We ran r2SCAN on tetragonal Fr2PdF5 in P4/mmm (-1% (001) biaxial strain) and found that its cell volume per atom is 22.8 Å³/atom.

We ran r2SCAN on InAl5N6 in P3m1 (-1% biaxial strain in the (0001) plane) and found that its cell volume per atom is 11.0 Å³/atom.

When ScInS2 in P-3m1 is calculated with SG4, the cell volume per atom is 21.7 Å³/atom.

When SiSn in P63mc (+3% biaxial strain in the (0001) plane) is calculated with GFN1-xTB (tight binding), the cell volume per atom is 28.6 Å³/atom.

When rhombohedral NiB4 in R-3m (+1.6% (0001) biaxial strain) is calculated with HSE06, the cell volume per atom is 7.3 Å³/atom.

When tetragonal Sc2NiCu2 in I4/mmm is calculated with r2SCAN, the cell volume per atom is 15.2 Å³/atom.

We ran HSE06 on trigonal Zn2Pb2SSe3 in P3m1 and found that its cell volume per atom is 29.2 Å³/atom.

We ran PBEsol on orthorhombic Ta3Co5 in Cmmm (under uniaxial strain of -3.6% in the [010] direction) and found that its cell volume per atom is 12.6 Å³/atom.

When cubic ZrMnCoSn in F-43m is calculated with PET-OMat-S (machine-learned potential), the cell volume per atom is 15.4 Å³/atom.

We ran PET-MAD-S 1.6 (machine-learned potential) on tetragonal Ba3ZnAs2O in P4/mmm (under 0.5 GPa pressure) and found that its cell volume per atom is 32.6 Å³/atom.

When rhombohedral Hf2In2C in R-3m is calculated with PET-OMat-S (machine-learned potential), the cell volume per atom is 19.7 Å³/atom.

When orthorhombic ZrRuSi in Pnma is calculated with PBEsol, the cell volume per atom is 15.8 Å³/atom. In the lab, ZrRuSi (P-62m) shows a volume of 15.78 Å³/atom (diffraction).

We ran HSE06 on CaCu2GeS4 in I-42m and found that its cell volume per atom is 20.8 Å³/atom.

When hexagonal BaLi2Si in P63/mmc is calculated with r2SCAN, the cell volume per atom is 24.3 Å³/atom. When BaLi2Si (Pmmn) is measured, the volume is 25.00 Å³/atom (diffraction).

When trigonal Hf2Nb3N4 in P-3m1 is calculated with r2SCAN, the cell volume per atom is 12.1 Å³/atom.

We ran PET-OMat-S (machine-learned potential) on orthorhombic YCoAl4 in Cmcm and found that its cell volume per atom is 17.3 Å³/atom.